formula & symmetry & case & method & remark & V/N [A^3/atom] & measured \\
\hline
PbAg$_{2}$AsI & P3m1 & under biaxial strain of -0.75% in the (0001) plane & MACE-MPA-0 (machine-learned potential) & - & 29.3 & - \\
HgCsBr$_{3}$ & P6$_{3}$/mmc & - & GGA-PBEsol & - & 34.5 & HgCsBr3 (P32): volume 37.04 Å³/atom (296 K, diffraction) \\
Zr$_{2}$PbBaO$_{6}$ & Pmm2 & -0.5% [010] uniaxial strain & GGA-PBEsol & - & 14.5 & - \\
AcN (actinium nitride) & P6$_{3}$mc & under biaxial strain of +0.75% in the (0001) plane & LDA & - & 23.8 & - \\
Pb2ZrNbO6 & P4/mmm & -0.75% uniaxial strain along [001] & MACE-MPA-0 (machine-learned potential) & - & 14.3 & - \\
Zr$_{2}$CaSrO$_{6}$ & P4/mmm & - & GGA-PBEsol & - & 14.0 & - \\
GaHF & F-43m & at 12 gigapascals & GGA-PBEsol & - & 10.1 & - \\
VCrMgO$_{5}$ & C2/c & - & PBE+U & - & 11.4 & - \\
BaCd2Sb2 & P-3m1 & - & MACE-MPA-0 (machine-learned potential) & - & 33.2 & - \\
PbSnGe$_{3}$SiN$_{8}$ & Pm & - & GGA-PBE & - & 13.7 & - \\
Pd$_{2}$Ag$_{3}$LiH$_{4}$ & Amm2 & +2% [100] uniaxial strain & GGA-PBE & - & 11.5 & - \\
Ti$_{3}$NbO$_{8}$ & C2/m & under biaxial strain of +1.2% in the (001) plane & GFN1-xTB (tight binding) & - & 9.5 & - \\
rock-salt CrN & Fm-3m & - & GGA-PBEsol & not the ground state & 8.3 & volume 8.92 Å³/atom (diffraction) \\
In$_{4}$S$_{3}$Te$_{3}$ & Cm & - & MACE-MPA-0+D3(BJ) (machine-learned potential) & - & 26.4 & - \\
PtPdGeSi & Pmc21 & - & GGA-PBE & - & 16.0 & - \\
ZnCaO$_{2}$ & P3m1 & under biaxial strain of -1% in the (0001) plane & GGA-PBEsol & - & 11.4 & - \\